Simulation summary

RPBE gives CrSi in No. 198 a site-resolved spin magnetic moment of Cr of 0.62 Bohr magnetons.
RPBE predicts that spinel ZnCr2S4 in No. 227 has a site-resolved spin magnetic moment of Cr of 2.69 Bohr magnetons.
Measurements on CrCl2 (Pnnm) find an ordered moment of 3.86 μB (distorted rutile, for Cr). DFT (r2SCAN) predicts that CrCl2 in Pnnm has a site-resolved spin magnetic moment of Cr of 3.41 Bohr magnetons.
AM05 gives Cr2GaC in No. 194 a site-resolved spin magnetic moment of Cr of 0.00 Bohr magnetons.
Measurements on Cr2O3 (R-3c) find an ordered moment of 2.8 μB (for Cr, 4.2 K). MS2 predicts that corundum-type Cr2O3 has a site-resolved spin magnetic moment of Cr of 2.31 Bohr magnetons.
rVV10 predicts that Cr2GeC MAX phase in No. 194 has a site-resolved spin magnetic moment of Cr of 0.72 Bohr magnetons.
B3LYP predicts that spinel CdCr2O4 in No. 227 has a site-resolved spin magnetic moment of Cr of 2.49 Bohr magnetons.
In experiments on HgCr2Se4 (Fd-3m), the ordered moment is 3 μB (for Cr, 2 K, saturation magnetization per Cr ion). r2SCAN+D3 predicts that spinel HgCr2Se4 (remark: D3 may have made this false) has a site-resolved spin magnetic moment of Cr of 2.93 Bohr magnetons.
PBE+D3 gives Cr2N in No. 162 a site-resolved spin magnetic moment of Cr of 0.46 Bohr magnetons.
revPBE predicts that hexagonal CrH in No. 194 has a site-resolved spin magnetic moment of Cr of 0.00 Bohr magnetons.
When LiCrGe2O6 (P21/c) is measured, the ordered moment is 2.33 μB (monoclinic pyroxene, low-temperature, powder, for Cr, neutron diffraction). r2SCAN0 predicts that clinopyroxene LiCrGe2O6 in No. 14 has a site-resolved spin magnetic moment of Cr of 2.42 Bohr magnetons.
r2SCANh predicts that spinel CdCr2Se4 in Fd-3m has a site-resolved spin magnetic moment of Cr of 3.01 Bohr magnetons.
When CrCl3 (R-3) is measured, the ordered moment is 2.86 μB (single crystal, for Cr, 5.5 K, single-crystal neutron diffraction). optB88-vdW predicts that CrCl3 in C2/m has a site-resolved spin magnetic moment of Cr of 2.67 Bohr magnetons.
vdW-DF-cx predicts that 1T-CrTe2 in P-3m1 has a site-resolved spin magnetic moment of Cr of 2.64 Bohr magnetons.
Measurements on MgCr2O4 (I41/amd) find an ordered moment of 2.08 μB (for Cr, neutron diffraction). optB88-vdW predicts that CaTi2O4-type MgCr2O4 has a site-resolved spin magnetic moment of Cr of 2.26 Bohr magnetons.
r2SCAN+D3 predicts that pseudo-hollandite TlCr5Se8 (remark: D3 may have made this false) has a site-resolved spin magnetic moment of Cr of 2.92 Bohr magnetons.